Simulation summary

Within PBE0, rhombohedral Ga<sub>7</sub>PAs<sub>6</sub> (No. 146) is found to have a computed band gap of 2.3 eV.
cubic LiBaF<sub>3</sub> (No. 221) was studied in GW (G0W0 from PBE), where its computed band gap equals 9.8 eV. Experiment gives it a band gap of 9.8 eV.
Within DFT-r2SCAN, hexagonal HfSiC<sub>2</sub> (No. 186) (+3% uniaxial strain along [11-20]) is found to have a computed band gap of 1.6 eV.
TiNiSi (F-43m) was studied in GW (G0W0 from PBE), where its computed band gap equals 1.1 eV.
Within GLLB-SC, a sheet of ordered WS<sub>0.5</sub>Se<sub>1.5</sub> (+0.8% uniaxial strain in its plane, at right angles to a shortest lattice vector) is found to have a computed band gap of 2.1 eV.
trigonal ordered TaGe<sub>0.5</sub>Sn<sub>0.5</sub> (No. 156) was studied in revTPSS, where its computed band gap equals 0.0 eV.
Within DFT-HSE06, CuCl (I41/amd) (+2.4% uniaxial strain along [100]) is found to have a computed band gap of 2.8 eV. Experiment gives unstrained CuCl (phase not stated) a band gap of 3.4 eV (4.2 K, direct).
Within DFT-PBEsol, Na3As-type Na<sub>3</sub>Sb (+1.2% biaxial strain in the (11-20) plane) is found to have a computed band gap of 0.4 eV. Measurements on Na3Sb (hexagonal, P63/mmc) find a band gap of 1.1 eV (n-type photocathode).
rhombohedral PbFe<sub>2</sub>TiO<sub>6</sub> (No. 146) (-0.5% biaxial strain in the (0001) plane) was studied in PBE+U, where its computed band gap equals 1.5 eV.
Within revPBE, tetragonal Ba<sub>2</sub>ScTaO<sub>6</sub> (No. 123) (+1.5% biaxial strain in the (110) plane, other dimensions held) is found to have a computed band gap of 1.2 eV. When unstrained Ba2ScTaO6 (Fm-3m) is measured, the band gap is 4.66 eV (powder, diffuse reflectance).
Within DFT-r2SCAN, rhombohedral ordered Si<sub>0.5</sub>Sn<sub>0.5</sub> (No. 160) is found to have a computed band gap of 0.0 eV.
Within DFT (LDA), a sheet of TaNbSe<sub>2</sub>S<sub>2</sub>I<sub>4</sub> (+0.75% uniaxial strain in its plane, at right angles to a shortest lattice vector) is found to have a computed band gap of 1.3 eV.